Cd$_2$Ti (space group P6/mmm, no. 191); rMS-RPBEl; calculated bandgap energy: 0.00 eV
Al$_6$Pt$_3$Nb$_2$Ta (space group Cmmm, no. 65); hybrid DFT (HSE06); ΔE$_f$: -0.74 eV/atom
GaIn$_4$P$_4$Sb (space group Imm2, no. 44), pressure: 1.5 GPa; DFT-PBEsol; lowest Γ-point phonon frequency excluding acoustic modes (imaginary reported as negative): 30.34 cm⁻¹
Ge$_3$Si$_7$ (space group R3m, no. 160); DFT-PBEsol; calculated bandgap energy: 0.37 eV; vs experiment: Si0.70Ge0.30 (alloy, amorphous): optical gap 1.5 eV (film, hydrogenated amorphous alloy)
Si$_2$CN$_4$ (space group Aea2, no. 41); DFT (r2SCAN); lowest Γ-point phonon frequency excluding acoustic modes (imaginary reported as negative): 98.91 cm⁻¹; orientationally averaged electronic relative permittivity ε$_r$,∞: 3.342; long-wavelength index of refraction (isotropic average): 1.828
BSi2P (space group I-42d); PET-OMAD-S (machine-learned potential); lowest Γ-point phonon frequency excluding acoustic modes (imaginary reported as negative): 196.4 cm⁻¹
GaCd$_2$CsSe$_4$ (space group I$\bar{4}$2m, no. 121); hybrid DFT (HSE06); ΔE$_f$: -0.81 eV/atom
Ag2AlGaS4 (space group I-4); SevenNet-l3i5 (machine-learned potential); B$_0$: 63 GPa
GaMg$_3$La$_4$ (space group R$\bar{3}$m, no. 166), -1.5% uniaxial strain parallel to [1$\bar{1}$00]; DFT-PBEsol; electronic DOS in a window of about ±0.2 eV centered on the Fermi energy: 0.994 states/eV per atom; strain energy: 1.197 meV atom⁻¹; σ (uniaxial, tension positive): -0.922 GPa
BaAsF (space group Cmcm, no. 63), -1% (001) biaxial strain; rev-vdW-DF2 (remark: doubtful); electronic DOS in a window of about ±0.2 eV centered on the Fermi energy: 0.169 states/eV per atom
Zn$_2$HgCd$_2$S$_5$ (space group R3m, no. 160); hybrid DFT (HSE06); ΔE$_f$: -0.72 eV/atom
Al$_2$Ga$_2$N$_3$P (space group Pmm2, no. 25); WC; electronic DOS in a window of about ±0.2 eV centered on the Fermi energy: 0.034 states/eV per atom
WV$_2$ (space group C2/m, no. 12); DFT (r2SCAN); B$_0$: 232 GPa
cubic BAs (space group F-43m), +1.5% uniaxial strain along [001]; hybrid DFT (HSE06) (remark: without LO-TO splitting); highest phonon wavenumber at q = 0 (without LO–TO splitting): 711 cm⁻¹; vs experiment: unstrained BAs (zinc blende, F-43m): highest zone-centre phonon 698 cm⁻¹ (single crystal, 294 K, Raman spectroscopy)
Ti$_2$Se (space group P6$_3$/mmc, no. 194); HISS+SOC (remark: without LO-TO splitting); highest phonon wavenumber at q = 0 (without LO–TO splitting): 360 cm⁻¹
Mg5SSe3Te (space group R3m); DFT (LDA); direction-averaged hole mass m$_h$ (harmonic mean): 0.446 mₑ
AgBaO$_4$ (space group P$\bar{1}$, no. 2); LDA+U; calculated bandgap energy: 0.76 eV
CdRb$_2$O$_2$ (space group Ibam, no. 72); DFT (LDA); conduction-band effective mass: 0.31 mₑ
HgPbSSe (space group P3m1, no. 156); DFT (r2SCAN); ΔE$_f$: -0.44 eV/atom
Cu2MnSiSe4 (space group I-42m); optB88-vdW; calculated bandgap energy: 0.18 eV
Cs$_5$F$_4$I (space group C2/m, no. 12); DFT-PBEsol; Debye temperature Θ$_D$ from the average sound velocity: 128.8 K
AlGa$_4$P$_4$As (space group Imm2, no. 44), ε$_{biax}$ = +1.6% in the (010) plane, all other strains zero; hybrid DFT (HSE06); calculated minimum direct band gap: 2.099 eV
GaCuPdHf (space group F$\bar{4}$3m, no. 216); DFT-PBEsol; ΔE$_f$: -0.52 eV/atom
Li$_2$KRbSe$_2$ (space group P4mm, no. 99), -3% (110) biaxial strain; DFT (LDA); static dielectric constant ε$_0$: 7.8